Computed values

compound, space group, case, functional, remark, result, experimental value
rutile germanium dioxide, -, +0.5% uniaxial strain along [100], PBEsol, without LO-TO splitting, top zone-centre optical mode 815 cm-1, "unstrained GeO2 (rutile-type, P42/mnm): highest zone-centre phonon 873 cm⁻¹ (300 K, micro-Raman spectroscopy)"
cubic Co1 Hf1 Ir1 Zr1, "F-43m, #216", -, PBEsol+DMFT, not the ground state, highest long-lived on-site d-electron moment in the paramagnetic (PM) phase 0.816 μB; largest unscreened (instantaneous) d-shell local moment 1.553 μB; quasi-particle mass in units of the bare band mass 1.911, -
tetragonal Al3 As2 Cu1 Se2, "P-4m2, #115", -, PET-OMat-S (machine-learned potential), -, formation energy per atom -0.5 eV per atom, -
cubic O3 Ti1 V1, "Pm-3m, #221", -, PET-OMat-S (machine-learned potential), not the ground state, polycrystalline longitudinal sound velocity 7.837 km/s; transverse sound velocity vt of the polycrystalline aggregate 3.635 km/s; θD from the mean sound velocity 540.4 K, -
rhombohedral Au1 Ba2 Br1 Se2, "R-3m, #166", -, DD-RSH-CAM, -, calculated energy gap 3.8 eV, -
monoclinic S1 Se3 Si1 Sn2, "Cm, #8", Cm order with 33% unlike pairs, HSE06, -, formation energy per atom -0.4 eV per atom, -
orthorhombic Ru3 V1, "Imm2, #44", -, PET-OMat-S (machine-learned potential), -, lowest zone-center optical phonon frequency (negative if imaginary) 107.0 cm-1, -
monoclinic lithium nickel oxide, "C2/c, #15", -, PBEsol, -, magnetization M 0.2 μB per atom, -
Y3TaO7, Cmcm, "-3% biaxial strain in the (010) plane, other dimensions held", GLLB-SC, -, calculated min. direct gap 5.828 eV, -
Al3Ga, Pm-3m, -, MACE-MPA-0 (machine-learned potential), -, G_VRH 20.30 GPa; Hill-averaged Young's modulus 55.97 GPa; C11 101.8 GPa; C12 64.62 GPa; C44 21.53 GPa; Poisson's ratio (Hill) 0.379, -
trigonal C6 Fe1 P6 Si2, "P-31m, #162", -, rVV10, -, lowest zone-center optical phonon frequency (negative if imaginary) 33.40 cm-1, -
monoclinic Mn1 Si1 Sn5 V2, "C2, #5", -, r²SCAN, -, magnetization M 0.7 μB per atom, -
tetragonal Ba2 Cu1 O7 Si2, "P-42_1m, #113", at 4 GPa, HSE06, -, V/N 15 Å³/atom, Ba2 Cu1 O7 Si2 (P-421m) at ambient pressure: volume 15.19 Å³/atom (diffraction)
NaBiS2, R3m, -, TM, -, calculated energy gap 1.4 eV, "NaBiS2 (alloy, Fm-3m): band gap 1.4 eV (nanostructure, optical absorption)"
tetragonal Be1 Ni2 Si1, "P4/mmm, #123", -, PET-OMat-S (machine-learned potential), -, formation energy per atom -0.4 eV per atom, -
orthorhombic zirconium(IV) nitride, "Pnma, #62", -, HSEsol+SOC, -, calculated energy gap 1.9 eV, band gap 1.8 eV (optical absorption)
YRu3AlBi, P-6m2, -, revTPSS, -, calculated energy gap 0.0 eV, -
Ag2HgGeS2Se2, Fmm2, -, HISS+SOC, -, calculated energy gap 1.2 eV, -
tetragonal barium titanate, "P4mm, #99", -, HSE06, -, calculated energy gap 3.1 eV, band gap 3.3 eV (tetragonal)
anti-ThCr2Si2-type Dy2BiO2, -, -, EV93, -, electronic density of states near the Fermi level (within about 0.2 eV) 2.043 states/eV per atom; spin polarization near EF -94.30 %; maximum local spin moment 4.717 μB, -
hexagonal Na1 Nb1 S2, "P-6m2, #187", -, HSE06, -, effective mass of electrons 0.52 m_0, -
Cu4Sn, R-3m, -, PET-OMat-S (machine-learned potential), -, C44 15.67 GPa; Poisson's ratio (Hill) 0.455; polycrystalline longitudinal sound velocity 3.563 km/s; transverse sound velocity vt of the polycrystalline aggregate 1.021 km/s; θD from the mean sound velocity 140.6 K, -
trigonal Al2 As3 Ga4 Sb3, "P3m1, #156", +1.5% biaxial strain in the (0001) plane, PBEsol, -, E_strained − E_unstrained 4.372 meV/atom; half-trace of the in-plane stress tensor (compression negative) 1.828 GPa, -
trigonal Ga7 In1 S1 Se7, "P3m1, #156", at 6 GPa, r2SCAN+D3(BJ), -, hole effective mass (harmonic mean over directions) 0.284 m_0, -